revPBE+D3(BJ) predicts that SrSbBr (Fmmm) has a V/N of 32.2 A^3/atom. DFT (LDA) gives orthorhombic HfGeO4 (hafnium germanate) (Cmmm) (-1% isotropic strain within the (001) plane) a V/N of 10.5 A^3/atom. In experiments on unstrained HfGeO4 (I41/a), the volume is 10.34 Å³/atom (diffraction). DFT-PBEsol predicts that cubic InLi2Sn (Fm-3m) has a V/N of 19.0 A^3/atom. PET-OMat-S (machine-learned potential) gives orthorhombic Ge3SSe3Sn (Pmm2) (uniaxially strained by +0.75% along [001]) a V/N of 24.3 A^3/atom. PBE+U predicts that orthorhombic Cs2Li3O4V (Ibam) has a V/N of 15.9 A^3/atom. vdW-DF-cx gives LaNi2Ge2 (I4/mmm) a V/N of 17.1 A^3/atom. PET-OMAD-S (machine-learned potential) predicts that cubic CoMo2 (Fm-3m) has a V/N of 15.3 A^3/atom. DFT (LDA) predicts that trigonal HfO9Sr3Ti2 (P-3m1) has a V/N of 12.1 A^3/atom. revPBE gives monoclinic Al4SSe2Te (Cm) a V/N of 25.9 A^3/atom. DFT-PBE gives rhombohedral Ag2Au3BrCl4 (R3m) a V/N of 28.1 A^3/atom. DFT-PBE predicts that BaCaTi2O6 (Pmm2) has a V/N of 13.1 A^3/atom. DFT-PBEsol predicts that trigonal SiC (silicon carbide) (P3m1) (+0.75% isotropic strain within the (0001) plane) has a V/N of 10.5 A^3/atom. When unstrained SiC (R3m) is measured, the volume is 10.33 Å³/atom (diffraction). DFT-PBE gives L10 AgAu (P4/mmm) (uniaxially strained by +3% along [100]) a V/N of 17.9 A^3/atom. rigid-ion Morse (force field) predicts that trigonal O4SiSn (P321) has a V/N of 20.2 A^3/atom. DFT-PBEsol predicts that cubic CdNi2Ru (Fm-3m) has a V/N of 13.3 A^3/atom. PET-MAD-S 1.6 (machine-learned potential) gives Ag8SnSe6 (Pmn21) a V/N of 23.3 A^3/atom. When Ag8SnSe6 (Pmn21) is measured, the volume is 22.80 Å³/atom (diffraction). DFT-r2SCAN gives orthorhombic GeSiW (Amm2) a V/N of 14.2 A^3/atom. DFT-PBE gives RbCaBr2I (Pmma) (-2.4% uniaxial strain along [001]) a V/N of 40.6 A^3/atom. rVV10 gives Al2NCl (P3m1) (at 8 GPa) a V/N of 15.6 A^3/atom. DFT-PBEsol predicts that cubic BiLiSn (F-43m) has a V/N of 30.8 A^3/atom. PET-OMat-S (machine-learned potential) predicts that hexagonal Co2MoRu4W (P-6m2) (+2% isotropic strain within the (0001) plane) has a V/N of 14.1 A^3/atom. SevenNet-l3i5 (machine-learned potential) gives cubic AgGeMgZn (F-43m) a V/N of 18.4 A^3/atom. SevenNet-l3i5 (machine-learned potential) predicts that RhPt (R-3m) has a V/N of 15.0 A^3/atom. DFT-r2SCAN predicts that hexagonal vanadium diboride (P = 16 GPa) has a V/N of 7.4 A^3/atom. In the lab, VB2 (P6/mmm) at ambient pressure shows a volume of 7.93 Å³/atom (295 K, diffraction).